{"compound": "orthorhombic Ga2NiY", "space_group": "Cmcm", "method": "DFT-r2SCAN", "mean atomic volume [Å3/atom]": 17.1, "experiment": "volume 17.18 Å³/atom (diffraction)"}
{"compound": "ScNb2Al3", "space_group": "Cmmm", "method": "DFT-r2SCAN", "formation energy [eV/atom]": -0.36}
{"compound": "cubic Bi4Pd3La3", "space_group": "I-43d", "method": "r2SCAN+rVV10", "formation energy [eV/atom]": -0.97}
{"compound": "Ba2ZnNiO5", "space_group": "Imma", "method": "r2SCAN+U", "formation energy [eV/atom]": -1.91}
{"compound": "trigonal PbTlTi4Hf3B12", "space_group": "P3m1", "method": "DFT-r2SCAN", "mean atomic volume [Å3/atom]": 11.2}
{"compound": "triclinic Al8Ga5MgSr3Li3N16", "space_group": "P1", "system": "v_Ga^0, Ga-rich", "method": "DFT-r2SCAN", "defect formation energy [eV]": -0.60}
{"compound": "Ga7Te10", "space_group": "R32", "method": "r2SCAN+rVV10", "K0 [GPa]": 25}
{"compound": "rhombohedral MoBi6O12", "space_group": "R-3", "method": "DFT-r2SCAN", "ρ_calc [g/cc]": 8.75, "energy relative to competing phases [meV atom⁻¹]": 31, "cohesive energy of the solid [eV/atom]": 4.29}